Calculated properties

CaGa3Al (space group I4mm, tetragonal), on the lattice of BaGa3Al by HISS => DOS within ~0.2 eV of E_F 0.198 states/eV per atom
Ta2VN3 (space group P63/mmc) by PET-MAD-S 1.6 (machine-learned potential) => wavenumber of the lowest-lying optical phonon at the Brillouin zone centre (negative if imaginary) 75.59 cm^-1
TiSn3C4 (space group R3m) by DFT (PBEsol) => ΔE_f 0.57 eV per atom
Ir4CuPd5 (space group P2/m, monoclinic) by DFT (PBEsol) => bulk modulus B 260 GPa
HfCuGeSi (space group P4/nmm) by optB88-vdW => ΔE_f -0.38 eV per atom
chalcopyrite LiInSe2 (space group I-42d) by DFT (PBEsol) => volume 25.8 Å3/atom
TaAg2In (space group P2/m, monoclinic) by DFT (PBEsol) => density ρ 11.77 g/cc, ⟨d_NN⟩ 2.752 Å, unit-cell parameter a 2.847 Å, b lattice parameter 4.684 Å, c 5.439 Å, conventional-cell β 95.58 deg
VF2Cl2 (space group P2/c, monoclinic) by rVV10 (remark: doubtful: two programs disagree under rVV10) => DOS within ~0.2 eV of E_F 0.671 states/eV per atom
La2RuCuC (space group P4/mmm, tetragonal) by hybrid DFT (HSE06) (remark: without LO-TO splitting) => top zone-centre optical mode 674 cm^-1
Nb2PtAu (space group I4/mmm) by N12 => volume 16.5 Å3/atom
barium yttrium oxide (space group Fd-3m, cubic) by hybrid DFT (HSE06) => computed minimum direct band gap 5.262 eV, orientationally averaged effective hole mass (harmonic average) 1.338 m_0, Hill shear modulus 37.17 GPa, polycrystalline Young's modulus (Hill) 100.5 GPa, ν_VRH 0.351, longitudinal sound velocity v_l (polycrystalline) 5.616 km s⁻¹ [observed: BaY2O4 (orthorhombic, Pnma): Young's modulus = 108 GPa]
ScTiSnN (space group P-6m2, hexagonal) by SevenNet-0 (machine-learned potential) => Hill shear modulus 43.31 GPa, polycrystalline Young's modulus (Hill) 117.9 GPa, c11 215.8 GPa, c12 128.2 GPa, c13 104.6 GPa, c33 183.0 GPa
strontium selenide (space group R3m, rhombohedral) by DFT (PBEsol) => volume 30.1 Å3/atom [observed: SrSe (Fm-3m): volume = 30.23 Å³/atom (diffraction)]
NbNiGe (space group I4/mmm, tetragonal) by DFT (PBEsol) => DOS within ~0.2 eV of E_F 0.694 states/eV per atom, Hill shear modulus 98.27 GPa, polycrystalline Young's modulus (Hill) 253.9 GPa, isotropically averaged Drude plasma energy 3.014 eV, ab-plane unscreened plasma frequency 2.667 eV, free-carrier plasma energy in the c direction 3.608 eV
Rb2K2BeAsP (space group R3m, rhombohedral), -3% uniaxial strain along [11-20] by DFT (r2SCAN) => static relative permittivity 7.7
TiNb2AlC3 (space group R3m, rhombohedral) by DFT (PBEsol) => ΔE_f -0.37 eV per atom
ZrNbWN3 (space group P-3m1, trigonal) by SevenNet-l3i5 (machine-learned potential) => wavenumber of the lowest-lying optical phonon at the Brillouin zone centre (negative if imaginary) -227.2 cm^-1
GeBi2SeTe3 (space group R3m, rhombohedral), +2.4% biaxial strain in the (11-20) plane by r²SCAN+rVV10 => computed minimum direct band gap 0.263 eV
Pd3Pt (space group I4/mmm) by hybrid DFT (HSE06) => ΔE_f -0.01 eV per atom
GaAl2N3 (space group Imm2), at 6 GPa by revM06 => computed E_gap 6.35 eV [observed: GaAl2N3 (alloy, P63mc): band gap = 4.87 eV (film, optical transmittance and reflectance)]
PdAuAgIn2 (space group P3m1, trigonal), on the lattice of NiAuAgIn2 by DFT (r2SCAN) => DOS within ~0.2 eV of E_F 0.357 states/eV per atom
ZnVF6 (space group R-3m, rhombohedral) by r²SCAN-L => magnetic moment 0.12 μ_B/atom
Pb2SnSTeSe (space group C2, monoclinic) by TM (remark: doubtful: the cell and its end members may not have kept one structure) => ΔE_mix vs. Imm2 Pb2SnSSe2 and Imm2 Pb2SnSTe2 13.89 meV per atom
La4Ni3Ir (space group Pm) by DFT (r2SCAN) => ΔE_f -0.35 eV per atom